Simulation summary

compound  space group  case  method  volume per atom [A^3/atom]  measured
Al5CuNi4  P4/m  -  PBEsol  11.9  -
Ge7Si9  Pm  -2.4% biaxial strain in the (010) plane  PBEsol  20.6  -
NaK2Cl3  P-3m1  (0001) in-plane biaxial strain of +2.4%  r2SCAN+D3(BJ)  27.6  -
GaTlPAs  Pmm2  (001) in-plane biaxial strain of -0.75%  PBE  25.9  -
KLaHf2O6  Amm2  -  PBEsol  13.6  -
LaY4N5  R-3m  -  SevenNet-0 (machine-learned potential)  15.5  -
RhRu3  Pm-3m  (110) in-plane biaxial strain of +3%  PET-MAD-S 1.6 (machine-learned potential)  14.2  -
NbTaAg2O6  R-3  -  MACE-MPA-0+D3(BJ) (machine-learned potential)  12.3  -
TiPbO2S  P4/mmm  -  LAK  15.9  -
Ni4GeSi3  Pm  (001) in-plane biaxial strain of -0.8%  MACE-MPA-0 (machine-learned potential)  12.4  -
S  P3121  -  PET-MAD-S 1.6+D3(BJ) (machine-learned potential)  24.9  S (Fddd): volume = 25.32 Å³/atom (diffraction)
TiHf2C3  P-3m1  (0001) in-plane biaxial strain of +0.75%  PBE  11.9  -
Ge2InGaTe5  P3m1  -  LDA  26.9  -
Ti9ZrGe6  Amm2  at 9 gigapascals  PBE  15.7  -
Al2InAs3  Imm2  -  PBEsol  24.5  -
BiAgGe2P4  I-4  (001) in-plane biaxial strain of +1%  PBE  24.1  -
CsCl-type HgLa  Pm-3m  (001) in-plane biaxial strain of +3%  CHGNet 0.3.0 (machine-learned potential)  30.4  unstrained HgLa (Pm-3m): volume = 28.85 Å³/atom (diffraction)
TiGeSi2N4O2  P1  uniaxially strained by +1% along [010]  PBEsol  13.7  -
Mn2Sc3Ge3  Cmcm  -  PBE  17.6  -
LaLuB6C6  R3m  -  PBEsol  9.6  -
Sn2Li7  Cmmm  uniaxially strained by +1.5% along [010]  r2SCAN+rVV10  17.9  unstrained Sn2Li7 (Cmmm): volume = 17.84 Å³/atom (diffraction)
Mo4S7Se  Pm  +2.25% uniaxial strain along [010]  PET-OMAD-S+D3(BJ) (machine-learned potential)  16.8  -
BiAg5S4Cl2  Amm2  -  PBE  24.4  -
Au2MgC2  P-3m1  -  PBE  14.5  -
MnCr2Sb3  P-3m1  (0001) in-plane biaxial strain of +1%  SevenNet-l3i5 (machine-learned potential)  20.5  -
TcOsO6  P4/mmm  uniaxially strained by +1.5% along [001]  PET-OMAD-S (machine-learned potential)  13.1  -
Zn4SSe2Te  Amm2  -  LDA  22.2  -
Mg4CdSSe4  Imm2  -  PET-MAD-S 1.6 (machine-learned potential)  26.1  -
Ti2EuSrO6  Fm-3m  at 12 gigapascals  PET-OMat-S (machine-learned potential)  11.5  -
Nb2AsP  P1  -  r²SCAN  16.7  -
Zn2MgS2Se  P3m1  at 2 gigapascals  CHGNet 0.3.0 (machine-learned potential)  21.7  -
rock-salt calcium monosulfide  -  at 6 gigapascals  r²SCAN  21.4  CaS (Fm-3m) at ambient pressure: volume = 23.03 Å³/atom (diffraction)